{"compound": "LaSnB₁₂", "space_group": "Fm-3m", "method": "DFT (r2SCAN)", "bulk modulus [GPa]": 168}
{"compound": "Y2Rh2Al", "space_group": "C2/c", "method": "DFT (r2SCAN)", "bulk modulus [GPa]": 108}
{"compound": "CaMo(PO₄)₂", "space_group": "C2/m", "method": "r2SCAN+U", "net magnetic moment [μB per atom]": 0.00}
{"compound": "Cu₂RhSe₂S", "space_group": "C2/m", "method": "DFT (r2SCAN)", "reflectance (450 nm) [%]": 40, "reflectance (550 nm) [%]": 46, "reflectance (633 nm) [%]": 46, "reflectance (650 nm) [%]": 46}
{"compound": "La3Ni8Rh", "space_group": "R-3m", "method": "DFT (r2SCAN)", "nearest neighbours (Ni–Ni) [Å]": 2.43, "nearest neighbours (Ni–Rh) [Å]": 2.70, "nearest neighbours (La–Ni) [Å]": 2.90}
{"compound": "Sc₆SnAs₂Se₃", "space_group": "C2/m", "method": "DFT (r2SCAN)", "mean interband ε2 from 800 to 2500 nm": 8.4}
{"compound": "Sc₆Rh₅Al₇", "space_group": "P6₃/mcm", "method": "DFT (r2SCAN)", "resistivity times mean free path along worst axis [×10⁻¹⁶ Ω m²]": 40.4}
{"compound": "La₂Cu₅Zn₁₂", "space_group": "R-3m", "method": "DFT (r2SCAN)", "width of hyperbolic range [eV]": 0.00, "mean interband ε2 from 800 to 2500 nm": 61}
{"compound": "RbKNaBi", "space_group": "P63mc", "method": "r2SCAN+rVV10", "formation energy [eV per atom]": -0.51}
{"compound": "lanthanum tungsten nitride", "space_group": "P4mm", "method": "hybrid DFT (HSE06)", "calculated band gap [eV]": 0.07, "experiment": "LaWN3 (R3c): band gap 1.2 eV (powder)"}
{"compound": "K₂YbP₄O₁₂", "space_group": "I-4", "method": "DFT (r2SCAN)", "mean electron effective mass [electron masses]": 0.57}
{"compound": "Ca₂PdAuP₂", "space_group": "P-6m2", "method": "DFT (r2SCAN)", "reflectance (450 nm) [%]": 39, "reflectance (550 nm) [%]": 38, "reflectance (633 nm) [%]": 35, "reflectance (650 nm) [%]": 35}
{"compound": "Na₂Co(PO₄)F", "space_group": "P6₃/m", "method": "r2SCAN+U", "calculated band gap [eV]": 3.72}
{"compound": "Rb2NaTlCl6", "space_group": "P21/c", "method": "r2SCAN+rVV10", "mean electron effective mass [electron masses]": 0.76}
{"compound": "C8H9NO", "space_group": "P-1", "method": "r2SCAN+rVV10", "volume [Å³ per atom]": 8.7, "experiment": "volume 9.31 Å³/atom (153 K, diffraction)"}
{"compound": "BaPdMoO₆", "space_group": "P312", "method": "DFT (r2SCAN)", "electrons per atom (filled shells, Ba 5p)": 5.9, "band centre from the valence band top (filled shells, Ba 5p) [eV]": -10.66, "electrons per atom (filled shells, Pd 4d)": 7.8, "band centre from the valence band top (filled shells, Pd 4d) [eV]": -3.67, "electrons per atom (filled shells, Mo 4d)": 3.3, "band centre from the valence band top (filled shells, Mo 4d) [eV]": -4.56}